DFT results

According to r2SCAN+rVV10, a (30-32) slab of Mg6GaGe2 in P-62m has a work function of 3.81 eV.
At the r2SCAN level, the (001) surface of Mn2Ir in Cmcm shows a surface energy of 2.21 J/m2.
At the r2SCAN's bands fitted to HSE06's (with spin-orbit coupling) level, Rb2TeS in Pnma shows a band gap of the bands used, in HSE06 with spin-orbit coupling of 2.59 eV.
At the r2SCAN level, Zr2TiRh3 in Immm shows a calculated band gap of 0.00 eV.
At the r2SCAN level, MgRu2P in Cmcm shows a density of 7.49 g/cm³, an energy above competing phases of 14 meV/atom, a cohesive energy of 4.93 eV/atom and a states at Fermi level of 0.43 per eV per atom.
According to isotropic Eliashberg theory in r2SCAN, Y5In2O2 in Imma has a superconducting temperature by isotropic Eliashberg theory in r2SCAN, with any correction for spin-orbit coupling of 0.0 K.
At the HSE06 level, SrCaSn in Pnma shows a volume of 35.3 Å³/atom. As measured, SrCaSn (Pnma) has a volume of 35.12 Å³/atom (diffraction).
According to r2SCAN, TlScMo2O8 in P-3m1 has a net moment of 0.00 μB/atom.
According to Ziman's formula (on r2SCAN's electron-phonon coupling, with PBEsol's spin-orbit correction), TaMoN in P4/nmm has a rise of the phonon-limited resistivity with temperature at 300 K of 0.387 % per K.
According to r2SCAN, zincblende beryllium sulphide (remark: without LO-TO splitting) has a top optical phonon of 564 cm-1.
At the r2SCAN level, CaGd2O4 in Fd-3m (remark: without scattering by spins) shows a lattice thermal conductivity along a at 300 K by the Boltzmann equation in r2SCAN of 12.12 W/(m K), a lattice thermal conductivity along b at 300 K by the Boltzmann equation in r2SCAN of 12.12 W/(m K), a lattice thermal conductivity along c at 300 K by the Boltzmann equation in r2SCAN of 12.12 W/(m K), a mean lattice thermal conductivity with one isotope of each element at 300 K by the Boltzmann equation in r2SCAN of 12.29 W/(m K) and a lattice thermal conductivity in its best direction at 300 K by the Boltzmann equation in r2SCAN of 12.12 W/(m K).
At the HSE06 level, Sr3Al2N4 in Pnna shows an energy of formation of -1.04 eV/atom.
At the r2SCAN level, In3Te2 in R-3m shows a width of the hyperbolic range of photon energy of 0.16 eV, a chroma C* of 3, a lightness L* of 83, a redness a* of -3, a yellowness b* of 2 and a least plasma energy over polarisations of 3.57 eV.
At the HSE06 level, YCu3Se3 in R-3 shows a calculated least direct gap of 2.06 eV. In the lab, YCu3Se3 (trigonal, P-3) shows a band gap of 0.88 eV (thermal gap from conductivity).
According to r2SCAN, YTiN2 in R-3m has a net moment of 0.00 μB/atom.
At the r2SCAN level, ScNbNi2Pb2 in R3m shows a shear modulus of 66 GPa and a Young's modulus of 166 GPa.